Simulation summary

Q: What does rev-vdW-DF2 give for monoclinic MoSeTe (Pm)?
A: The volume is 23 Å³ per atom.

Task: estimate the TM result for a two-dimensional crystal of AmOBr (isotropic in-plane strain of +1.5%).
Answer: net magnetic moment 2.0 μB per atom

Task: estimate the rev-vdW-DF2 result for monoclinic SnGe3Se3Te (Pm).
Answer: formation energy -0.2 eV per atom

Q: What does r2SCAN give for hexagonal Cd3PtGa3Ge2 (P-62m) (at 6 gigapascals)?
A: The calculated band gap is 0.0 eV.

Task: estimate the r2SCAN result for La4Ir3Zn (Pmm2).
Answer: volume 25 Å³ per atom

Q: What does r2SCAN give for tetragonal HfPtS4 (I4_1md)?
A: The density of states within about 0.4 eV of the Fermi level is 0.325 states/eV per atom.

Q: What does r2SCAN give for tetragonal V2CrMo (P4/mmm)?
A: The density of states within about 0.2 eV of the Fermi level is 0.868 states/eV per atom and the mean Fermi velocity is 5.009 10⁵ m/s.

Task: estimate the HSE06 result for tetragonal RuIn3 (P4_2/mnm) (+1% equibiaxial strain in (110)).
Answer: strain normal to the (110) plane -0.631 %

Task: estimate the PBEsol result for BaCaTe2 (P4/mmm) (on the lattice of BaSrTe2).
Answer: shear modulus (Hill average) 18.09 GPa, Young's modulus (Hill average) 44.64 GPa, elastic constant C11 50.86 GPa, elastic constant C12 24.03 GPa and elastic constant C13 9.06 GPa

Q: What does r2SCAN give for ScRh4In3 (Pmmm) (-3% uniaxial strain along [010])?
A: The volume is 16 Å³ per atom.

Task: estimate the r2SCAN+rVV10 result for CaSnTi2O6 (P4mm).
Answer: volume 12 Å³ per atom

Q: What does rev-vdW-DF2 give for monoclinic ZrPtSe3Te (Cm) (at 0.5 gigapascals)?
A: The density of states within about 0.2 eV of the Fermi level is 0.276 states/eV per atom.

Q: What does mBEEF give for trigonal ZrMoSi2C4 (P3m1)?
A: The formation energy is 0.1 eV per atom.

Task: estimate the r2SCAN result for Fe4CoPdNi2 (I4/mmm) (remark: doubtful: it includes the strain energy of another functional's geometry).
Answer: formation energy 0.0 eV per atom

When unstrained TaCo2 (Fd-3m) is measured, the volume is 12.59 Å³/atom (diffraction).
Task: estimate the MS0 result for TaCo2 (Fd-3m) (+1.5% biaxial strain in the (001) plane) (remark: doubtful).
Answer: volume 13 Å³ per atom

Task: estimate the HSE06 result for rhombohedral Sn3Te4 (R-3m) ((0001) plane strained biaxially by +1.5%, remaining dimensions unchanged).
Answer: density of states within about 0.2 eV of the Fermi level 0.182 states/eV per atom

Q: What does HSE06+D3 give for Sr2CaBr6 (C2/m) (-0.75% uniaxial strain along [001])?
A: The lattice constant a is 17.52 Å, the lattice constant b is 4.548 Å, the lattice constant c is 7.794 Å, the density is 3.717 g/cm³, the mean distance to the nearest neighbour is 2.971 Å and the shortest distance from Ca to its first shell of neighbours is 2.922 Å.

Q: What does r2SCAN give for CrFe2Ni9 (P4/mmm) (remark: doubtful)?
A: The volume is 11 Å³ per atom.

Q: What does AM05 give for Fe6CGe2 (P-62m) (remark: doubtful: it includes the strain energy of another functional's geometry)?
A: The formation energy is -0.1 eV per atom.

Task: estimate the r2SCAN result for rhombohedral PbZrO3 (R-3).
Answer: shear modulus (Hill average) 23.79 GPa, Young's modulus (Hill average) 59.10 GPa, elastic constant C11 164.3 GPa, elastic constant C12 67.43 GPa and elastic constant C13 20.42 GPa

Q: What does HSE06 give for trigonal Ni5PdIn9 (P31m)?
A: The volume is 18 Å³ per atom.

Task: estimate the PBEsol result for rhombohedral FrCs2Ag3Sb2 (R-3m).
Answer: density 6.097 g/cm³, mean distance to the nearest neighbour 3.149 Å, lattice constant a 6.590 Å, lattice constant c 22.94 Å and mean distance from the Cs site to its 14 nearest neighbours 3.922 Å

Q: What does optB86b-vdW give for hexagonal NpAlGa (P6/mmm) (+3.6% equibiaxial strain in (0001))?
A: The net magnetic moment is 1.2 μB per atom.

Q: What does r2SCAN+D3(BJ) give for C2H6Cd (P21/c) (+6.75% shear strain between [010] and [100]) (remark: doubtful)?
A: The hole mass (harmonic mean over directions) is 1.363 m_e.